Calculated properties

1. MoMn [Cmmm], -0.5% uniaxial strain along [100]: PBEsol a 3.055 Å, unit-cell edge length b 4.238 Å, length of lattice vector c 4.077 Å, theoretical density 9.493 g/cc, avg. NN distance rNN 2.547 Å, shortest Mn nearest-neighbour distance 2.547 Å
2. InFeO3 [R-3c], on the lattice of InAlO3: r2SCAN total magnetic moment per atom 0.88 Bohr magnetons per atom
3. LiGa [Fd-3m, no. 227]: PBEsol (remark: doubtful) atomic volume 14.5 Å³/atom; vs measured: volume = 14.67 Å³/atom (diffraction)
4. wurtzite boron monophosphide, -1.5% uniaxial strain parallel to [11-20]: LDA (VWN) calculated Eg^dir 2.548 eV; vs measured: BP (F-43m): smallest direct gap = 4.25 eV (film, photo- and electroreflectance)
5. Ga2Ni2Sn [P4/mbm], on the lattice of Hf2Ni2Sn: r2SCAN density of electronic states g(E) within roughly 0.2 eV on either side of the Fermi level 0.668 states/eV per atom
6. VTeF2 [P4/mmm, no. 123], lattice fixed to that of TaTeF2: PBEsol density of electronic states g(E) within roughly 0.2 eV on either side of the Fermi level 0.844 states/eV per atom, average Fermi velocity 2.267 10⁵ m/s, near-EF spin polarization 78.77 %, highest spin moment of any atom 1.588 Bohr magnetons
7. tetragonal germanium(IV) oxide, -1.5% equibiaxial strain in (001): r2SCAN calculated energy band gap 2.57 eV; vs measured: unstrained GeO2 (rutile, P42/mnm): band gap = 4.68 eV (10 K, optical absorption)
8. 4H-carborundum [P63mc, no. 186], under an applied pressure of 4 GPa: PBE0@PBE calculated energy band gap 3.81 eV; vs measured: SiC (4H, P63mc) at ambient pressure: band gap = 3.2 eV (indirect)
9. CaNiOS [Pmmm]: SCAN density of electronic states g(E) within roughly 0.2 eV on either side of the Fermi level 0.201 states/eV per atom, average Fermi velocity 5.354 10⁵ m/s, near-EF spin polarization -22.80 %, highest spin moment of any atom 1.040 Bohr magnetons
10. ScBN2 [Pna21, no. 33]: PBEsol electron effective mass m* 0.93 m_e
11. tausonite (strontium titanium trioxide): vdW-DF-C09 lowest q = 0 optical phonon frequency ν_opt (minus sign if imaginary) -28.85 cm⁻¹
12. CoAg2Cu [Ama2, no. 40]: PBE density of electronic states g(E) within roughly 0.2 eV on either side of the Fermi level 0.732 states/eV per atom, near-EF spin polarization -57.40 %, highest spin moment of any atom 1.583 Bohr magnetons
13. ordered W0.25Mo0.75S1.75Se0.25 [P3m1, no. 156], +1% equibiaxial strain in (0001): PBEsol harmonic mean of the directional hole effective masses 0.848 m_e
14. GePN3 [Amm2, no. 38]: MACE-MPA-0 (machine-learned potential) atomic volume 12.2 Å³/atom
15. cubic indium mononitride, -2.4% equibiaxial strain in (001): PBE lowest q = 0 optical phonon frequency ν_opt (minus sign if imaginary) 439.4 cm⁻¹
16. ordered SnS0.5Te0.25Se0.25 [Pm, no. 6], +2.4% biaxial strain parallel to (001), zero out-of-plane strain: HSE06@PBE (remark: doubtful: the step to a band edge, which was taken from another method's bands, may not hold here) calculated Eg^dir 1.248 eV
17. SiGe2N4 [I-42d, no. 122], -1.5% equibiaxial strain in (001): HSE06@PBE calculated energy band gap 4.33 eV
18. ordered KSn0.5Ge0.5Cl3 [P4/mmm, no. 123]: PET-MAD-S 1.6 (machine-learned potential) atomic volume 31.0 Å³/atom
19. Y2Pd2Pb [P4/mbm, no. 127]: LDA (VWN) density of electronic states g(E) within roughly 0.2 eV on either side of the Fermi level 0.558 states/eV per atom
20. GaRu3C [Pm-3m, no. 221], lattice fixed to that of ZrRu3C: PBE calculated energy band gap 0.00 eV
21. K2Ag2GeSe4 [Fddd]: PBEsol calculated energy band gap 1.03 eV; vs measured: K2Ag2GeSe4 (orthorhombic): band gap = 2.0 eV
22. mercury(II) telluride [P63mc, no. 186]: Stillinger-Weber (force field) atomic volume 33.7 Å³/atom; vs measured: HgTe (F-43m): volume = 34.01 Å³/atom (diffraction)
23. CuCo2Pd [P4mm]: PBE atomic volume 12.4 Å³/atom
24. gray tin (elemental tin): PBE+D3 atomic volume 36.2 Å³/atom; vs measured: volume = 34.19 Å³/atom (diffraction)